DFT (PBEsol) run on Ni2Cu3 in C2/m, -3% uniaxial strain along [100], other dimensions held (remark: doubtful: the average over energy may be far from the value at the Fermi level itself, and can even change the other way) finished: density of states within about 0.2 eV of the Fermi level = 0.780 states/eV per atom
DFT (PBE) run on Si8C7Ge in Pm, +1% biaxial strain in the (001) plane finished: density of states within about 0.4 eV of the Fermi level = 0.082 states/eV per atom, energy relative to the unstrained cell = 2.718 meV/atom, mean in-plane stress, positive in tension = 4.238 GPa
PET-MAD-S 1.6 (machine-learned potential) run on AgCuAl2S4 in I-4 finished: bulk modulus = 74 GPa
r2SCAN+rVV10 run on 1T-TaS2 in P-3m1 finished: volume = 19.4 Å³ per atom [observed: TaS2 (Fmm2): volume 35.06 Å³/atom (diffraction)]
r2SCAN meta-GGA run on GeO2 (germania) in P6422, on the lattice of TiO2 finished: lowest optical phonon at the zone centre (negative if imaginary) = 103.4 cm⁻¹
rSCAN run on CoNiSn in P3m1 finished: net magnetic moment = 0.40 μB per atom
PET-OMat-S (machine-learned potential) run on LaScAl2O6 in P-3m1, -0.5% biaxial strain in the (10-10) plane finished: volume = 12.1 Å³ per atom
optB86b-vdW run on Mn3Al in I4/mmm finished: volume = 12.1 Å³ per atom
DFT-LDA run on rutile hafnia in P42/mnm (remark: doubtful: it includes the strain energy of another functional's geometry) finished: energy relative to the fluorite structure = 23.80 meV/atom
rev-vdW-DF2 run on Ga2PCl in R3m finished: lattice constant a = 3.891 Å, lattice constant c = 23.30 Å, density = 3.357 g/cm³, mean distance to the nearest neighbour = 2.472 Å
DFT-LDA run on HfSeS, free-standing 2D crystal finished: computed smallest direct gap = 1.442 eV
DFT (PBE) run on Tb3CoGaS7 in P63 finished: lattice constant a = 9.561 Å, lattice constant c = 6.180 Å [observed: a = 9.584 Å (powder XRD)]
DFT (PBE) run on NbTi5O12 in C2/m (remark: doubtful: the average over energy may be far from the value at the Fermi level itself, and can even change the other way) finished: density of states within about 0.4 eV of the Fermi level = 0.276 states/eV per atom
DFT (PBEsol) run on ilmenite-type LiAsO3 in R-3, +1.6% biaxial strain in the (0001) plane, other dimensions held finished: mean distance to the nearest neighbour = 1.888 Å, shortest distance from As to its first shell of neighbours = 1.855 Å, longest distance from As to its first shell of neighbours = 1.882 Å
MACE-MPA-0 (machine-learned potential) run on MnCo4Ni3 in P-4m2, +1% uniaxial strain along [001] finished: volume = 11.2 Å³ per atom
GW (G0W0 from PBE) run on AlGa3P4 in P-43m finished: computed smallest direct gap = 2.071 eV